Simulation summary

formula & symmetry & system & method & remark & result & experiment \\
\hline
Fe3Al (triiron aluminide) & Pm-3m & under an applied pressure of 12 GPa & DFT (PBEsol) & - & mass density 7.321 g/cm³; mean nearest-neighbor separation 2.499 Å; minimum nearest-neighbour distance for Fe 2.499 Å & Fe3Al (Fm-3m) at ambient pressure: density 6.72 g/cm³ \\
D022 vanadium trialuminide & - & - & DFT (PBE) & without LO-TO splitting & ω_max(Γ) 378 cm^-1 & - \\
Ge3Si3N8 & C2 & -4.5% axial strain along [001] at fixed cross-section & DFT (PBEsol) & - & calculated band gap Eg 3.08 eV & - \\
laitakarite (Bi4Se3) & R-3m & +3% equibiaxial strain in (11-20) & PBE+D3(BJ) & - & total energy per atom referenced to zero strain 10.55 meV per atom; mean in-plane stress (negative in compression) 1.857 GPa & - \\
TaSiC2 & P63mc & - & SevenNet-0 (machine-learned potential) & - & VRH shear modulus G 71.06 GPa; E_Hill 190.4 GPa; elastic stiffness c11 306.1 GPa; elastic stiffness c12 137.6 GPa; elastic stiffness c13 143.8 GPa; elastic stiffness c33 320.9 GPa & - \\
In3GaBr3 & Pm-3m & - & PET-OMat-S (machine-learned potential) & - & lowest ω_opt(Γ) (< 0 if imaginary) 23.82 cm^-1 & - \\
Ag6Cu6Sn3Sb & Pmm2 & - & DFT (PBEsol) & - & volume per atom 16.2 Å³/atom & - \\
LaIr3Pb2 & P6/mmm & - & PET-MAD-S 1.6 (machine-learned potential) & - & incompressibility 144 GPa & - \\
LaSi & Cmcm & - & DFT (PBEsol) & - & density of states N(E) averaged over approximately EF ± 0.2 eV 0.844 states/eV per atom; Fermi velocity averaged over the Fermi surface 3.291 10⁵ m/s & - \\
HfNb2WN2 & P4mm & - & PET-OMat-S (machine-learned potential) & - & elastic stiffness c44 55.59 GPa; Poisson's ratio (Hill) 0.364; polycrystalline P-wave velocity 5.191 km/s; transverse wave speed cT in a polycrystalline solid 2.397 km/s; elastic-constant Debye temperature TD 336.8 K & - \\
Pb4Cd4S7Se & Cm & - & PET-OMat-S (machine-learned potential) & - & volume per atom 30.3 Å³/atom & - \\
Cs2AgBiBr6 (cesium silver bismuth bromide) & Fm-3m & - & HSE06@PBE & - & calculated band gap Eg 2.05 eV & band gap 1.79 eV (single crystal, 300 K, diffuse reflectance) \\
Sc3SnC & Pm-3m & - & DFT (PBE) & - & incompressibility 102 GPa & - \\
rutile tin dioxide & - & - & PBE0@PBE & - & calculated Eg^dir 3.547 eV & band gap 3.5 eV (approximate) \\
ScAlGeO & R-3m & - & DFT (PBEsol) & - & E_f -1.51 eV atom⁻¹ & - \\
InS (indium monosulfide) & - & free-standing 2D crystal, uniaxial strain of +1.6% in the sheet plane, transverse to the shortest primitive vector & PBE+D2 & doubtful & directionally averaged hole effective mass (harmonic mean) 3.591 m_0 & - \\
BiSbSeTe2 & R3m & - & PBE+D3 & doubtful: the gap is so narrow that the bands may be crossed or inverted & calculated Eg^dir 0.141 eV & - \\
Ag2MgPb & P63/mmc & - & DFT-LDA & doubtful: it includes the strain energy of another functional's geometry & E_f 0.14 eV atom⁻¹ & - \\
AuScNI & R3m & - & PET-MAD-S 1.6 (machine-learned potential) & doubtful: it includes the strain energy of another functional's geometry & E_f -0.57 eV atom⁻¹ & - \\
TiTaNb2N4 & P3m1 & -1.5% equibiaxial strain in (0001) & r2SCAN meta-GGA & - & volume per atom 10.1 Å³/atom & - \\
NbP (niobium phosphide) & I41md & under an applied pressure of 2 GPa & DFT (PBE) & - & volume per atom 16.0 Å³/atom & - \\
FeAl2F9 & P-3m1 & -2% equibiaxial strain in (0001) & PET-OMat-S (machine-learned potential) & - & volume per atom 12.7 Å³/atom & - \\
LuSi2 & P6/mmm & +0.5% biaxial strain in the (0001) plane & r2SCAN meta-GGA & - & calculated band gap Eg 0.00 eV & - \\
AgCuPdSn & Pm & +1.2% equibiaxial strain in (100) & DFT (PBEsol) & - & volume per atom 16.0 Å³/atom & - \\
InAl3AsSb3 & Cm & - & r2SCAN meta-GGA & - & directionally averaged hole effective mass (harmonic mean) 0.174 m_0 & - \\
SnPtS4 & P2/m & - & PBE+D3(BJ) & - & calculated band gap Eg 0.72 eV & - \\
Ag2Cu3 & R-3m & - & AM05 & - & density of states N(E) averaged over approximately EF ± 0.2 eV 0.289 states/eV per atom & - \\
CuIn & P4/mmm & started as Cmmm & DFT (PBE) & doubtful & Fermi velocity averaged over the Fermi surface 10.70 10⁵ m/s & - \\
Ir2Ni2GeSi & P-6m2 & - & PET-OMat-S (machine-learned potential) & - & E_f -0.30 eV atom⁻¹ & - \\
MgCd2ZnO4 & Pm & (100)-plane biaxial strain: +1.6%, cell clamped out of plane & DFT (PBEsol) & - & calculated band gap Eg 0.47 eV & - \\
NaYIr5Ag5 & Cmm2 & - & r2SCAN+SOC & - & density of states N(E) averaged over approximately EF ± 0.4 eV 0.582 states/eV per atom & - \\
NbSi2 (niobium disilicide) & Cmcm & - & r2SCAN meta-GGA & - & E_f -0.40 eV atom⁻¹ & NbSi2 (P6222): formation enthalpy -32.1 kcal/mol (298 K) \\